Simulation summary

Calculations on BaTiF6 (R-3m) (+2.4% uniaxial strain along [11-20]) with r²SCAN yield a lattice constant a of 7.411 Å, a lattice constant c of 7.196 Å, a density of 4.288 g/cm³, a mean distance to the nearest neighbour of 1.981 Å, a shortest distance from Ti to its first shell of neighbours of 1.871 Å and a longest distance from Ti to its first shell of neighbours of 1.874 Å. In experiments on unstrained BaTiF6 (R-3m), a = 7.368, c = 7.252 Å (single crystal, single-crystal X-ray diffraction). Calculations on ZnMgSi2Sb3P (P1) with HSE06 yield a lattice constant a of 5.995 Å, a lattice constant b of 6.092 Å, a lattice constant c of 7.114 Å, a density of 4.279 g/cm³, a mean distance to the nearest neighbour of 2.440 Å and a shortest distance from Si to its first shell of neighbours of 2.279 Å. Calculations on RbCsGeBr4 (I4mm) with HSE06 yield a lattice constant a of 5.519 Å, a lattice constant c of 17.75 Å, a density of 3.750 g/cm³, a mean distance to the nearest neighbour of 2.995 Å and a mean distance from Br to its nearest neighbour of 2.794 Å. Calculations on W2InRbO8 (P-3m1) with r²SCAN yield a lattice constant a of 5.875 Å, a lattice constant c of 7.580 Å, a density of 5.102 g/cm³ and a mean distance to the nearest neighbour of 1.902 Å. In the lab, W2InRbO8 (P-3m1) shows a = 5.84, c = 7.598 Å (diffraction). Calculations on CuCoLaCa (C2) with r²SCAN yield a lattice constant a of 4.014 Å, a lattice constant b of 11.44 Å, a lattice constant c of 3.943 Å, a density of 5.528 g/cm³, a mean distance to the nearest neighbour of 2.696 Å and a mean distance from Ca to its 7 nearest neighbours of 3.062 Å. Calculations on SiO2 (C2) (+0.75% uniaxial strain along [100]) with r²SCAN yield a lattice constant a of 7.659 Å, a lattice constant b of 11.92 Å, a lattice constant c of 4.911 Å, a density of 1.950 g/cm³, a mean distance to the nearest neighbour of 1.613 Å and a shortest distance from O to its first shell of neighbours of 1.603 Å. As measured, unstrained SiO2 (phase not stated) has a density of 2.66 g/cm³ (specific gravity). With HSE06, we obtain for ThAg2K2S4 (C2/m) (+0.8% uniaxial strain along [100]) a lattice constant a of 15.27 Å, a lattice constant b of 4.178 Å, a lattice constant c of 7.747 Å, a density of 4.714 g/cm³, a mean distance to the nearest neighbour of 2.755 Å and a shortest distance from Ag to its first shell of neighbours of 2.551 Å. With r²SCAN+D3(BJ), we obtain for Nb4S3Se5 (P3m1) a lattice constant a of 3.412 Å, a lattice constant c of 25.30 Å, a density of 5.617 g/cm³, a mean distance to the nearest neighbour of 2.534 Å, a shortest distance from Se to its first shell of neighbours of 2.587 Å and a longest distance from Se to its first shell of neighbours of 2.608 Å. Calculations on rutile SnO2 (+2.4% uniaxial strain along [001]) with r²SCAN yield a lattice constant a of 4.727 Å, a lattice constant c of 3.285 Å, a density of 6.820 g/cm³, a mean distance to the nearest neighbour of 2.050 Å, a shortest distance from O to its first shell of neighbours of 2.050 Å and a longest distance from O to its first shell of neighbours of 2.090 Å. Measurements on unstrained SnO2 (cassiterite, P42/mnm) find a density of 6.992 g/cm³ (299 K, X-ray diffraction). Measurements on unstrained SnO2 (tetragonal, P42/mnm) find a = 4.738, c = 3.187 Å. With r²SCAN+D3(BJ), we obtain for black P (Cmce) (-2.25% uniaxial strain along [100]) a lattice constant a of 3.221 Å, a lattice constant b of 10.64 Å, a lattice constant c of 4.508 Å, a density of 2.663 g/cm³, a mean distance to the nearest neighbour of 2.189 Å and a shortest distance from P to its first shell of neighbours of 2.189 Å. In experiments on P (A17 orthorhombic, Cmce), a = 3.314, b = 10.48, c = 4.375 Å (300 K, high-pressure powder XRD, on the paper's own axes). In experiments on unstrained P (black, orthorhombic, Cmce), the density is 2.67 g/cm³ (single crystal). Calculations on AlAg2AsS4 (P1) with GGA-PBEsol yield a lattice constant a of 5.024 Å, a lattice constant b of 5.965 Å, a lattice constant c of 6.431 Å, a density of 4.428 g/cm³, a mean distance to the nearest neighbour of 2.324 Å and a shortest distance from S to its first shell of neighbours of 2.201 Å. With r²SCAN, we obtain for Sr4GeTeI2 (P2/m) (-1.5% uniaxial strain along [100]) a lattice constant a of 8.179 Å, a lattice constant b of 4.760 Å, a lattice constant c of 8.394 Å, a density of 4.324 g/cm³, a mean distance to the nearest neighbour of 3.219 Å and a shortest distance from I to its first shell of neighbours of 3.485 Å.